{"compound": "C15 Mg₂Nd", "method": "PBE", "volume [Å³ per atom]": 27.2, "expt.": "volume 27.08 Å³/atom (diffraction)"}
{"compound": "HgO", "space_group": "R-3", "method": "r²SCAN+rVV10", "volume [Å³ per atom]": 18.6, "expt.": "HgO (Imm2): volume 16.13 Å³/atom (diffraction)"}
{"compound": "LiCa2CoN2", "space_group": "Pmmm", "method": "r2SCAN", "volume [Å³ per atom]": 15.3}
{"compound": "AlCaSiH", "space_group": "P3m1", "method": "r²SCANh", "volume [Å³ per atom]": 17.4}
{"compound": "SnIrHfLi", "space_group": "P4mm", "method": "r2SCAN", "volume [Å³ per atom]": 18.4}
{"compound": "SrLi₄As₂", "space_group": "R-3m", "method": "HSE06", "volume [Å³ per atom]": 19.1}
{"compound": "OsThI", "space_group": "P6₃/mmc", "method": "r²SCAN+rVV10", "volume [Å³ per atom]": 31.2}
{"compound": "Re₄PrB₄", "space_group": "P4₂/n", "method": "PBE", "volume [Å³ per atom]": 13.2}